Calculated properties

| Crystal | Space group | Case | experiment | Functional | Remark | Result |
|---|---|---|---|---|---|---|
| Hf4PdHg | P4/mmm | - | - | HSE06 | without LO-TO splitting | maximum zone-center phonon frequency (no LO-TO splitting) 164 cm^-1 |
| Na2MgZrTe4 | P2/m | - | - | PET-OMAD-S (machine-learned potential) | - | average volume per atom 28.2 Å3/atom |
| NaSrTeI | R3m | - | - | PET-OMAD-S (machine-learned potential) | - | average volume per atom 35.6 Å3/atom |
| Sc₄SbTe₄ | C2/m | -3% uniaxial strain along [001] | - | PET-MAD-S 1.6 (machine-learned potential) | - | E(ε) − E(0) 5.565 meV per atom; uniaxial normal stress (compression negative) -2.109 GPa |
| Ta₂Si (ditantalum silicide) | P3̄m1 | -1% biaxial strain in the (10-10) plane | - | MACE-MPA-0 (machine-learned potential) | - | E(ε) − E(0) 2.038 meV per atom; average of the two in-plane principal stresses (tension taken as positive) -2.002 GPa |
| Sc₂CSb | P6₃/mmc | on the lattice of Ti2CSb | - | HSE06 | without LO-TO splitting | maximum zone-center phonon frequency (no LO-TO splitting) 654 cm^-1 |
| CuAl2-type CuIn₂ | - | - | - | r2SCAN | - | heat of formation -0.02 eV per atom |
| Fr2K4I4BrCl | Cm | - | - | PBEsol | - | average electronic part of the relative permittivity 2.893; n∞ (orientational average) 1.701 |
| LaRu2Si2B | P4/mmm | - | - | PBEsol | - | frequency of the lowest Γ-point optical mode (negative values denote imaginary frequencies) 112.6 cm^-1; phonon contribution to the basal-plane electrical resistivity at 300 K 36.37 μΩ·cm; ρph(300 K) along c 15.61 μΩ·cm; electron-phonon mass enhancement parameter λ 0.374; electron mean free path at 300 K 6.972 nm |
| NbRuCuAl | F4̄3m | - | - | PBEsol | - | heat of formation -0.29 eV per atom |
| MgTiIrZn | F4̄3m | - | - | PET-OMAD-S (machine-learned potential) | - | average volume per atom 14.8 Å3/atom |
| SrRu₃Ga₂ | P6/mmm | - | - | PET-OMat-S (machine-learned potential) | - | frequency of the lowest Γ-point optical mode (negative values denote imaginary frequencies) -97.73 cm^-1 |
| Mn₂CoAl | P4mm | - | - | HSE06 | doubtful: it relaxed to a cell whose proportions differ from the given one's by over 8% | calculated band gap 0.00 eV |
| MgLa2HfO6 | R-3 | - | - | r2SCAN | without LO-TO splitting | maximum zone-center phonon frequency (no LO-TO splitting) 718 cm^-1 |
| Ra2ScBiO6 | Fm-3m | - | - | PBEsol | - | bulk modulus K 132 GPa |
| SNF | P4̄2₁c | at 4 GPa | - | DD-r²SCANH | - | calculated direct band gap 6.546 eV |
| Mn₃CdTe₄ | P4̄3m | - | - | HSE06 | not the ground state | average volume per atom 33.5 Å3/atom |
| InAl₂NAs₂ | Imm2 | -2.25% biaxial strain in the (100) plane | - | SOGGA | - | E(ε) − E(0) 10.89 meV per atom; average of the two in-plane principal stresses (tension taken as positive) -3.960 GPa |
| WRh₂Cu | Pmmm | - | - | HSE06 | - | polycrystalline shear wave velocity 2.989 km s⁻¹; ΘD (elastic) 416.2 K |
| H3OBr | R3m | - | - | HSE06+D3 | - | calculated band gap 5.74 eV |
| 4H-zinc sulphide | P6₃mc | at 5 GPa | ZnS (4-layer polytype, P63mc) at ambient pressure: volume 19.81 Å³/atom (diffraction) | Stillinger-Weber (force field) | - | average volume per atom 18.9 Å3/atom |
| CsRbLi₃Br₅ | Cm | - | - | HSE06 | - | heat of formation -1.81 eV per atom |
| Ba2CrTaSO5 | I4mm | - | - | r2SCAN | not the ground state; without LO-TO splitting | maximum zone-center phonon frequency (no LO-TO splitting) 714 cm^-1 |
| Cu₃PtGa₄ | P4/mmm | - | - | PBEsol | - | average volume per atom 13.7 Å3/atom |
| In2GaP2As | Cm | - | - | PBEsol | - | average volume per atom 24.4 Å3/atom |
| ordered HgS₀.₅Se₀.₅ | I4̄2d | - | - | Stillinger-Weber (force field) | - | bulk modulus K 59 GPa |
| MgCd2Se3 | Cmc21 | - | - | r2SCAN | - | frequency of the lowest Γ-point optical mode (negative values denote imaginary frequencies) 38.65 cm^-1 |
| fluorite-type CrO2 | Fm-3m | - | CrO2 (P42/mnm): saturation moment per atom 0.677 μB (0 K) | HSE06 | - | net spin moment 0.67 μB per atom |
| TaWO₄ | P4̄2₁m | - | - | HSE06 | - | calculated band gap 0.00 eV |
| In₃PAs₂ | I4̄m2 | - | - | PET-MAD-S 1.6 (machine-learned potential) | - | average volume per atom 27.5 Å3/atom |
| HfZr2NbN4 | Pmm2 | - | - | PET-OMat-S (machine-learned potential) | - | isotropic shear modulus μ (Hill approximation) 136.2 GPa; E_Hill 345.8 GPa; ν (Hill average) 0.270; polycrystalline P-wave velocity 6.912 km s⁻¹; polycrystalline shear wave velocity 3.880 km s⁻¹; ΘD (elastic) 566.2 K |
| ScAgPdIn | F4̄3m | - | - | r²SCAN+rVV10 | - | electronic DOS in a window of about ±0.2 eV centered on the Fermi energy 0.508 states/eV per atom; average vF 5.514 10⁵ m/s |